First-principles data

* SrPa2B2O8 in R-3m, #166: r²SCAN+rVV10 (remark: the magnetic order is undecided) net magnetization 0.15 μB/atom
* Sr2MgSbO6 in Fm-3m, #225: r2SCAN meta-GGA (remark: the magnetic order is undecided) maximum on-site magnetic moment 0.16 μ_B, magnetization 0.09 T, magnitude of the spin polarization at the Fermi level 91 %, energy change from FM to the most stable non-FM ordering 4 meV per magnetic atom
* rhenium ruthenium aluminum germanide (ReRu2Al3Ge2) in P4/mmm, #123: r²SCAN, with independent particles extinction coefficient κ of the film at a wavelength of 193 nm 2.81, refractive index n of the film at 193 nm 2.58, thickness for OD 3 at 193 nm 36 nm
* cadmium diarsenide (CdAs2) in I4122, #98, carriers: holes, per-atom: 0.1: r2SCAN meta-GGA superconducting T_c at 0.1 holes/atom (r2SCAN) 8.4 K, T_c (anisotropic, r2SCAN, 0.1 holes/atom) 8.7 K, λ (r2SCAN, 0.1 holes/atom) 1.21, r2SCAN logarithmically averaged phonon energy ħω_log at a doping of 0.1 holes per atom 7.8 meV
* zinc tin fluoride (ZnSnF4) in Pnna, #52, (111) facet: r2SCAN meta-GGA surface energy γ 0.27 J/m²
* Li2Mg4InGa3Al2Te10 in P2, #3: r²SCAN+rVV10 bulk elastic modulus 37 GPa
* sodium lithium aluminum fluoride (Na11LiAl4F24) in R-3, #148: a symmetry test for piezoelectricity largest squared coupling factor of the longitudinal thickness mode 0.0 %, maximum longitudinal piezoelectric strain coefficient 0.0 pC/N, magnitude of the longitudinal piezoelectric coefficient d_33 along c 0.0 pC/N, maximum longitudinal piezoelectric constant e_33 0.00 C/m2, largest transverse piezoelectric stress coefficient e31,f of a film clamped in plane 0.00 C/m2, g_33,max 0.0 mV m/N
* yttrium bismuth selenide (YBiSe2) in R-3m, #166: r²SCAN+rVV10, from the Fermi surface average unscreened plasma frequency 3.61 eV
* Ba3Sn2O5S2 in I213, #199: r²SCAN+rVV10 m*_DOS,e 0.39 m0, valence-band DOS effective mass 8.39 m0, minimum interband spacing to the next-higher band over near-edge electron states 1.85 eV, effective electron mass m_n* in the direction of lowest mass 0.41 m0, electron effective mass in the heaviest direction 0.41 m0, energy of the lowest opposite-spin conduction state above the conduction band minimum 0.00 eV
* SbAsSe3 in R3m, #160: r²SCAN+rVV10 elastic shear modulus 21 GPa, Young's modulus 52 GPa
* full-Heusler Mn2TiSi: PBEsol, Reuss's bound at 300 K bulk modulus in the Reuss approximation at 300 K calculated with the PBEsol functional 217.9 GPa
* Zn2Ge2AsP3 in C2, #5: HSE06 hybrid DFT calculated band gap E_g 1.84 eV
* rubidium platinum iridium oxide (RbPtIr2O6) in Cmmm, #65: r2SCAN meta-GGA volumetric mass density 10.25 g/cm³, energy above the lowest-energy combination of other phases 57 meV/atom, cohesion energy 4.71 eV atom⁻¹, electronic density of states at the Fermi level N(E_F) 0.27 per eV per atom
* Zr4P3Te2 in P-3m1, #164: r²SCAN+D4 V/N 22.2 Å3/atom
* magnesium manganese vanadium oxide (Mg7Mn3V3O13) in R3, #146, temperature: 300: Boltzmann equation in PET-OMat, on a structure that the potential relaxed and DFT didn't (remark: without scattering by spins) b-axis lattice thermal conductivity at 300 K (machine-learned interatomic potential, phonon BTE) 7.06 W m⁻¹ K⁻¹, κ_ph ∥ c (300 K, BTE, ML potential) 8.12 W m⁻¹ K⁻¹
* Al4As2S3 in Cmc21, #36: r²SCAN+rVV10 net magnetization 0.00 μB/atom
* strontium hafnium niobium oxide (Sr2HfNbO6) in P21/c, #14: r²SCAN+rVV10, from the Fermi surface average unscreened plasma frequency 1.44 eV
* Sr3NdGe4O12 in Im-3m, #229: r²SCAN+rVV10 E_f -2.55 eV atom⁻¹
* PrCuO2 in R-3m: r²SCAN+rVV10 volumetric mass density 5.60 g/cm³, energy above the lowest-energy combination of other phases 71 meV/atom
* praseodymium orthovanadate (PrVO4) in P21/c, #14: r²SCAN+U (remark: 4f levels left out) calculated minimum direct band gap 3.99 eV; vs experiment: PrVO4 (I41/amd): band gap 3.06 eV (optical absorption)
* manganese aluminum germanide (Mn2Al3Ge) in C2, #5, (001) facet: r2SCAN meta-GGA surface energy γ 1.01 J/m²
* Gd2Si3O9 in P63/mcm: HSE06 hybrid DFT calculated minimum direct band gap 6.47 eV
* AgHgZnInSeS3 in P1: r2SCAN meta-GGA calculated band gap E_g 0.71 eV
* thallium silver molybdenum selenide (Tl2Ag2Mo9Se11) in C2/c, #15: HSE06 hybrid DFT calculated band gap E_g 1.48 eV
* intermetallic Ti2Nb2W2Zn in I4/mmm, #139: a learned potential, on a structure that the potential relaxed and DFT didn't MLIP-relaxed volume (no DFT relaxation) 16.34 Å3/atom, MLIP formation energy (MLIP-relaxed structure, no DFT relaxation) -0.068 eV atom⁻¹, ML-potential decomposition energy (negative if stable, structure relaxed by the potential and not by DFT) 32 meV/atom
* BaAl4Se7 in Pc: HSEsol (remark: without LO-TO splitting) maximum zone-center phonon frequency (no LO-TO splitting) 442 cm^-1
* zirconium niobium nitride (Zr6NbN7) in R-3, #148: r²SCAN with the coupling to phonons Sommerfeld constant γ from r2SCAN 20.89 mJ/(mol K²)
* Rb2WO3(TeO3) in R3m, (11-20) surface: r2SCAN meta-GGA ionization potential (IP) 6.40 eV
* AlTiBO5 in Pnnm, #58: r²SCAN+U E_f -3.10 eV atom⁻¹
* TaW4Ru in P4mm: revTPSS net magnetization 0.00 μB/atom
* cubic perovskite barium tin oxide: r2SCAN meta-GGA E_f -2.46 eV atom⁻¹
* barium lanthanum indium selenide (BaLaInSe4) in P21, #4: HSE06 hybrid DFT calculated minimum direct band gap 2.39 eV